GFN1-xTB (tight binding) gives a N substitutional on Se (N(Se)) (next to 3 Nb) in WNbS₂Se₂ [No. 156] (1 of 8 replaced) an average DOS within approximately ±0.4 eV of the Fermi level of 0.496 states/eV per atom.
PET-MAD-S 1.6 (machine-learned potential) gives PtAuMg₆ [No. 187] a cell volume per atom of 18 Å3/atom.
PBEsol predicts that the (111) bcc tantalum surface (film thickness 6.6 Å) has a surface energy of 3.1 J m-2. Experimentally, Ta (Im-3m) has a mean surface energy of 2.5 J/m² (solid-vapor, at the melting point).
PBEsol gives Mo₃GeSi₅ [No. 8] an E_f of -0.5 eV/atom.
PBE predicts that a Ge substitutional on Ga (Ge(Ga)) in GaBSb₂ [No. 160] (25% Ge substitution) has an average DOS within approximately ±0.4 eV of the Fermi level of 0.204 states/eV per atom.
HSE06@PBE predicts that the (0001) surface of hexagonal Na3Sb [P63/mmc] (4.8 Å film) has a calculated lowest direct bandgap of 1.097 eV. Experiment gives bulk Na3Sb (α, P63/mmc) a band gap of 1.1 eV.
r²SCANh gives Ga₆P₅As [No. 156] a calculated largest gap near E_F of 2.135 eV and a calculated HOMO-LUMO gap of 2.135 eV.
PBE gives GeSiCSn [No. 160] (ε_biaxial = -2%, strain plane (0001) in the ordered-cell basis) an average DOS within approximately ±0.4 eV of the Fermi level of 0.075 states/eV per atom.
MACE-MPA-0 (machine-learned potential) predicts that Cu₂SeBr [No. 160] has a compression modulus of 42 GPa.
MACE-MPA-0 (machine-learned potential) predicts that a neutral Co-on-Si antisite defect (Co(Si)) in CoNi₃Si₈ [No. 221] (24-atom cell, μ_i = μ_i(pure element)) has a formation energy E_f of 0.3 eV.
PBEsol+D3 gives the (010) ordered Sn₀.₅Si₀.₅O₂ surface [No. 14] (film thickness 9.1 Å) (remark: doubtful: it includes the strain energy of another functional's geometry) a surface energy of 1.5 J m-2.
PBE0@PBE gives a 2D sheet of cadmium chloride [No. 115] (N = 5 layers) (remark: doubtful: the cell may not be fully relaxed) a calculated lowest direct bandgap of 5.212 eV. Experiment gives bulk CdCl2 (R-3m) a band gap of 6.4 eV (single crystal, near-normal-incidence reflectance).
PBE gives rutile MoO2 [P42/mnm] an average DOS within approximately ±0.2 eV of the Fermi level of 0.307 states/eV per atom, a spin polarisation near the Fermi level of 69.40 % and a max. atomic spin moment m_s of 1.757 μB.
r²SCAN+rVV10 predicts that a neutral Sb-on-Te antisite defect (Sb(Te)) (6-fold site) in GeSb₂Se₂Te₂ [No. 160] (28-atom cell, μ_i = μ_i(pure element)) (remark: doubtful: it includes the strain energy of another functional's geometry) has a formation energy E_f of -0.7 eV.
MACE-MPA-0 (machine-learned potential) gives TiWO₅ [No. 31] (remark: without LO-TO splitting) an ω_max(Γ) of 880 cm-1.
PBE predicts that Al₂Cu [No. 10] has an average DOS within approximately ±0.2 eV of the Fermi level of 0.282 states/eV per atom.
PBEsol predicts that a (112̄0)-oriented film of InGaNAs (film thickness ~7 Å, plane indexed on the ordered lattice, P replacing the outermost As atoms) has an ionization potential (IP) of 4.6 eV.
PET-OMat-S (machine-learned potential) gives a neutral Pt vacancy in half-Heusler ScPtSb [F-43m] (24-atom cell, from the pure elements) a formation energy E_f of 2.2 eV.
PBEsol gives ordered Sn₀.₅Ge₂.₅N₄ [No. 82] a compression modulus of 167 GPa.
r2SCAN predicts that silica [No. 20] has a calculated band gap of 6.3 eV. Measurements on SiO2 (phase not stated) find a band gap of 9.0 eV (indirect).
HSEsol gives WSTe [P63mc] a calculated band gap of 0.9 eV.
PBE predicts that Ag substituting for Mn in MnN2O6 [Pa-3] (1 in 4) has a total spin magnetic moment of the cell of 14 μB and a max. atomic spin moment m_s of 4.211 μB.
r²SCAN+D3(BJ) predicts that a neutral Se-on-Mo antisite defect (Se(Mo)) in ordered W₀.₅Mo₀.₅Se₂ [No. 164] (36-atom supercell) has an average nearest-neighbor outward relaxation at the defect site of 0.158 Å and a largest displacement magnitude among host-lattice atoms of 0.202 Å.
HSE06@PBE gives wurtzite zinc oxide a calculated lowest direct bandgap of 2.578 eV. As measured, it has a band gap of 3.2 eV (wurtzite).
PBE predicts that SnNbVS₆ [No. 8] has an average DOS within approximately ±0.2 eV of the Fermi level of 0.389 states/eV per atom, a spin polarisation near the Fermi level of 22.55 % and a max. atomic spin moment m_s of 1.195 μB.
LAK gives the (010) β-NaFeO2-type magnesium silicon nitride surface (film thickness 6.5 Å) an ionization potential (IP) of 5.7 eV.
LDA gives a neutral Al monovacancy (V(Al)) in w-aluminum nitride (36-atom supercell) (remark: doubtful) a total spin magnetic moment of the cell of 3 μB.
PBEsol predicts that the (112̄0) ordered InAs₀.₆Sb₀.₄ surface [No. 160] (film thickness 8.9 Å) has a surface energy of 0.4 J m-2.
PBE predicts that ω-hafnium has an average DOS within approximately ±0.4 eV of the Fermi level of 0.887 states/eV per atom.
PBEsol predicts that the (010) Y₂Sc₃N₅ surface [No. 71] (film thickness 7.0 Å) has a surface energy of 1.2 J m-2.
LDA predicts that In₂Ga₂AlAs₅ [No. 160] (remark: doubtful: it includes the strain energy of another functional's geometry) has an E_f of -0.3 eV/atom.
PBE+D3(BJ) gives a 2D sheet of SnSSe [No. 12] (number of layers: 1) (remark: doubtful) a conduction-band effective mass of 0.34 m₀.